First-principles data

Q: What does DFT-PBEsol give for the neutral indium vacancy (V$_\text{In}$) in In$_{2}$Cu$_{3}$ScO$_{6}$ (C2/m) (simulation box of 36 atoms)?
A: The calculated widest gap near the Fermi level is 1.522 eV and the calculated gap between filled and empty levels is 0.000 eV.

Task: estimate the DFT-PBE result for substitutional cadmium on the calcium site (Cd$_\text{Ca}$) in cesium calcium chloride (CsCaCl$_{3}$) (Cmmm) (-1.5% biaxial strain in the (110) plane (indexed on the ordered cell), 1 in 6).
Answer: lattice constant a 7.613 Å, lattice constant b 7.761 Å, lattice constant c 5.383 Å, mean distance from the doped site to its 6 nearest neighbours 2.660 Å and change in volume per atom -0.738 %

Task: estimate the PET-OMAD-S (machine-learned potential) result for a GaIn$_{2}$P$_{2}$As(010) slab (Imm2) (slab thickness = 12.3 Å).
Answer: surface energy 0.7 J/m2

Q: What does DFT-PBE give for pyrite-type RhSe2 (Pa-3)?
A: The lattice constant a is 6.096 Å.
Experimentally, it has a = 5.982 Å (diffraction).

Q: What does WC give for VTiO$_{4}$ (P$\bar{4}$2$_{1}$m)?
A: The density of states within about 0.4 eV of the Fermi level is 0.379 states/eV per atom, the spin polarisation near the Fermi level is 87.15 % and the largest spin moment on one atom is 0.913 μB.

Task: estimate the DFT-PBE result for cubic Laves phase Ru$_{2}$La.
Answer: formation energy -0.1 eV/atom

Q: What does DFT-PBEsol give for a sheet of Mo2SeSTe2 (remark: doubtful: the cell and its end members may not have kept one structure)?
A: The energy of mixing from MoSeTe and MoSTe as such sheets is -2.821 meV/atom.

Task: estimate the DFT-PBE result for the (100) surface of Pb2SnTiO6 (I4/m) (11.4 Å film).
Answer: electron affinity 3.9 eV